{"formula": "Sr3Au2Sn2", "sg": "C2/m", "case": "(001) surface, 7.6 Å film", "xc": "HSE06 hybrid DFT", "calculated energy band gap [eV]": 0.00}
{"formula": "Rb2LiCrBr6", "sg": "P-3m1", "case": "(10-10) surface, 6.3 Å film", "xc": "DFT (PBEsol)", "VBM depth below vacuum [eV]": 5.21}
{"formula": "NiCo2", "sg": "I4/mmm", "case": "(110) surface plane, 6.9 Å thick layer", "xc": "r2SCAN meta-GGA", "remark": "doubtful: it includes the strain energy of another functional's geometry", "surface formation energy [J/m²]": 2.47}
{"formula": "UBN", "sg": "Cmcm", "case": "(100) surface plane, 7.1 Å thick layer", "xc": "DFT (PBEsol)", "D(E) averaged from about 0.2 eV below to about 0.2 eV above E_F [states/eV per atom]": 1.484}
{"formula": "Cd2MgSTe2", "sg": "P3m1", "xc": "HSE06 hybrid DFT", "calculated maximum bandgap in the neighbourhood of the Fermi energy [eV]": 1.325, "calculated HOMO-LUMO energy gap ΔE_HL [eV]": 1.325}
{"formula": "Mn6ZrGe6", "sg": "P6/mmm", "xc": "r2SCAN meta-GGA", "D(E) averaged from about 0.4 eV below to about 0.4 eV above E_F [states/eV per atom]": 0.345, "spin polarization around the Fermi energy [%]": 7.05, "maximum site-projected spin moment [μ_B]": 2.381, "experimental value": "ordered moment = 2.15 μB (for Mn, 2 K, neutron powder diffraction)"}
{"formula": "TaZr2Si2", "sg": "P4/mbm", "xc": "HSE06 hybrid DFT", "elastic stiffness coefficient c44 [GPa]": 140.6, "isotropic Poisson ratio (VRH)": 0.212}
{"formula": "T′-CuLa2O4", "xc": "HSE06 hybrid DFT", "D(E) averaged from about 0.4 eV below to about 0.4 eV above E_F [states/eV per atom]": 0.088}
{"formula": "Hf4Ti3N7", "sg": "R3m", "case": "O substituting for N (site 7 of 7), 4.76% O", "xc": "HSE03", "D(E) averaged from about 0.4 eV below to about 0.4 eV above E_F [states/eV per atom]": 0.318}
{"formula": "RhIr3Sr2", "sg": "R-3m", "case": "neutral vacant strontium site (VSr), supercell of 24 atoms", "xc": "r2SCAN meta-GGA", "mean radial shift ⟨Δr⟩ of the defect's first neighbours (negative if inward) [Å]": -0.119, "greatest distance moved by any host atom [Å]": 0.158}
{"formula": "PdYAs", "sg": "P31m", "case": "substitutional germanium on the arsenic site (GeAs) (next to 3 Pd and 6 Y), substitution level 1/9", "xc": "MS-B86bl", "remark": "doubtful: it includes the strain energy of another functional's geometry", "substitution energy [eV]": 0.72}
{"formula": "Y3AlSe2", "case": "(001) film, about 13 Å thick (on the ordered crystal's own axes), with Lu for the outermost Y", "xc": "DFT-LDA", "D(E) averaged from about 0.2 eV below to about 0.2 eV above E_F [states/eV per atom]": 0.263}
{"formula": "VSe2", "case": "sheet", "xc": "r2SCAN+rVV10", "VBM depth below vacuum [eV]": 5.96}
{"formula": "Ge3As2P", "sg": "C2/m", "xc": "r2SCAN+rVV10", "remark": "doubtful: it includes the strain energy of another functional's geometry", "formation energy from the elements [eV per atom]": -0.04}
{"formula": "AlNiRuMg", "sg": "F-43m", "xc": "HSE12", "D(E) averaged from about 0.2 eV below to about 0.2 eV above E_F [states/eV per atom]": 0.262, "average electron speed at the Fermi level [10⁵ m/s]": 8.765}
{"formula": "Ir3Si", "sg": "I4/mcm", "case": "Sn substituting for Ir (12-fold site), 1 in 24", "xc": "r2SCAN meta-GGA", "D(E) averaged from about 0.4 eV below to about 0.4 eV above E_F [states/eV per atom]": 0.467}
{"formula": "Sn5Pd2La4", "sg": "C2/m", "case": "(110) surface plane, 12.9 Å thick layer", "xc": "HSE06 hybrid DFT", "E_vac − E_F [eV]": 3.90}
{"formula": "NiPdPtFe", "sg": "Amm2", "xc": "DFT (PBEsol)", "D(E) averaged from about 0.4 eV below to about 0.4 eV above E_F [states/eV per atom]": 0.948, "spin polarization around the Fermi energy [%]": -52.62, "maximum site-projected spin moment [μ_B]": 3.154}
{"formula": "Si5C", "sg": "Cmc21", "case": "neutral vacant carbon site (VC), supercell of 60 atoms", "xc": "DFT (PBEsol)", "D(E) averaged from about 0.4 eV below to about 0.4 eV above E_F [states/eV per atom]": 0.107}
{"formula": "In6Y2La", "sg": "P6/mmm", "case": "(10-10) surface plane, 7.4 Å thick layer", "xc": "DFT (PBEsol)", "surface formation energy [J/m²]": 0.86}
{"formula": "HfFePd6", "sg": "P63/mmc", "case": "Au substituting for Pd (site 2 of 2), 1 in 24", "xc": "MS-B86bl", "remark": "doubtful: it includes the strain energy of another functional's geometry", "substitution energy [eV]": 0.15}
{"formula": "MgTiZn6", "sg": "P4/mmm", "case": "neutral Zn-on-Mg antisite, 32-atom cell", "xc": "DFT (PBEsol)", "D(E) averaged from about 0.4 eV below to about 0.4 eV above E_F [states/eV per atom]": 0.538}
{"formula": "ScLuS2Br2", "case": "neutral lutetium on the scandium site (LuSc) in a sheet, supercell of 36 atoms", "xc": "r2SCAN+D3(BJ)", "remark": "doubtful", "VBM depth below vacuum [eV]": 7.05}
{"formula": "chalcopyrite CdSiAs2", "case": "substitutional iridium on the silicon site (IrSi), substitution level 1/8", "xc": "HSE06 hybrid DFT", "calculated maximum bandgap in the neighbourhood of the Fermi energy [eV]": 0.350, "calculated HOMO-LUMO energy gap ΔE_HL [eV]": 0.000, "experimental value": "undoped CdSiAs2 (I-42d): band gap = 1.6 eV"}
{"formula": "Mo4As5P", "sg": "Cm", "xc": "PET-MAD-S 1.6 (machine-learned potential)", "aggregate shear-wave velocity V_S [km/s]": 3.400, "elastic-constant Debye temperature T_D [K]": 431.8}
{"formula": "rhombohedral BN", "case": "neutral interstitial boron (B_i), supercell of 64 atoms, under boron-rich conditions", "xc": "r2SCAN+rVV10", "defect formation energy [eV]": 6.10}
{"formula": "AgCsO", "sg": "I4/mmm", "case": "neutral vacant silver site (VAg), supercell of 36 atoms", "xc": "TASK", "net spin magnetic moment per cell [μ_B]": 1.001, "maximum site-projected spin moment [μ_B]": 0.220}
{"formula": "Mo2WTaS8", "sg": "Pm", "xc": "optB88-vdW", "D(E) averaged from about 0.4 eV below to about 0.4 eV above E_F [states/eV per atom]": 0.245}
{"formula": "InAu2Ti3", "sg": "P4/mmm", "xc": "TASK", "D(E) averaged from about 0.4 eV below to about 0.4 eV above E_F [states/eV per atom]": 0.643, "spin polarization around the Fermi energy [%]": 17.76, "maximum site-projected spin moment [μ_B]": 1.182}
{"formula": "Al5CoY", "sg": "P4/mmm", "xc": "HSE06 hybrid DFT", "D(E) averaged from about 0.4 eV below to about 0.4 eV above E_F [states/eV per atom]": 0.235, "G_VRH [GPa]": 79.30, "polycrystalline Young's modulus (Hill) [GPa]": 188.2, "elastic stiffness coefficient c11 [GPa]": 217.5, "elastic stiffness coefficient c12 [GPa]": 40.80, "elastic stiffness coefficient c13 [GPa]": 40.18}
{"formula": "Al6CuLa2Si4", "sg": "R-3m", "xc": "WC", "remark": "doubtful: it includes the strain energy of another functional's geometry", "formation energy from the elements [eV per atom]": -0.36}
{"formula": "GaIn5As2Sb4", "sg": "P1", "case": "neutral vacant antimony site (VSb) (site 2 of 4), supercell of 36 atoms", "xc": "DFT-LDA", "calculated HOMO-LUMO energy gap ΔE_HL [eV]": 0.000}